{"compound": "1T-HfS₂", "system": "+1% biaxial strain in the (0001) plane", "method": "PET-OMat-S+D3(BJ) (machine-learned potential)", "remark": "without LO-TO splitting", "maximum zone-center phonon frequency (no LO-TO splitting) [cm^-1]": 333, "expt.": "unstrained HfS2 (P-3m1): highest zone-centre phonon 336 cm⁻¹ (single crystal, Raman scattering)"}